First-principles data

We ran HSE06 hybrid DFT on Ag3VO4 (I-42m) and found that its calculated direct gap Eg^dir is 2.32 eV. As measured, Ag2CdGeS4 (Pmn21) has a density of 4.8334 g/cm³ (orthorhombic, Pmn2_1, X-ray density). As measured, Ag2CdGeS4 (orthorhombic, Pna2_1, Pna21) has a band gap of 2.32 eV. We ran HSE06 hybrid DFT on wurtz-stannite Ag2CdGeS4 and found that its calculated direct gap Eg^dir is 1.77 eV, its calculated density is 4.72 g/cm^3 and its decomposition energy ΔEd (compound minus competing phases) is -12 meV atom⁻¹. We ran HSE06 hybrid DFT on gallium arsenate (GaAsO4) (#20) and found that its calculated direct gap Eg^dir is 5.44 eV. Measurements on CuIn5Se8 (P-42m) find a band gap of 1.32 eV (film). We ran HSE06 hybrid DFT on CuIn5Se8 (#111) and found that its calculated direct gap Eg^dir is 1.11 eV. We ran HSE06 hybrid DFT on RbDyO2 (R-3m) (remark: 4f levels left out) and found that its calculated direct gap Eg^dir is 5.26 eV. When Sr2CaP2 (Cmc21) is calculated with HSE06 hybrid DFT, the calculated direct gap Eg^dir is 2.10 eV. When CaY2O4 (Fd-3m) is calculated with PBE0, the calculated direct gap Eg^dir is 6.65 eV, the calculated density is 4.25 g/cm^3 and the decomposition energy ΔEd (compound minus competing phases) is 45 meV atom⁻¹. Experiment gives CsSb (P212121) a band gap of 0.8 eV and a density of 4.58 g/cm³ (X-ray). When alpha-cesium monoantimonide is calculated with HSE06 hybrid DFT, the calculated direct gap Eg^dir is 1.11 eV, the calculated density is 4.34 g/cm^3 and the decomposition energy ΔEd (compound minus competing phases) is -49 meV atom⁻¹. When Ca2PtN2 (#71) is calculated with r2SCAN meta-GGA, the calculated direct gap Eg^dir is 0.93 eV. We ran HSE06 hybrid DFT on Li5AsSe4Br2 (#38) and found that its calculated direct gap Eg^dir is 2.24 eV. We ran HSE06 hybrid DFT on BiAlTeCl4 (#82) and found that its calculated direct gap Eg^dir is 2.87 eV. In the lab, Si0.5Ge0.5 (alloy, amorphous) shows an optical gap of 1.43 eV (film, hydrogenated a-Si,Ge:H, about 50 at.% Ge, magnetron sputtered, Tauc plot). We ran HSE06 hybrid DFT on zinc-blende GeSi and found that its calculated direct gap Eg^dir is 2.62 eV and its calculated Eg^SOC is 1.02 eV.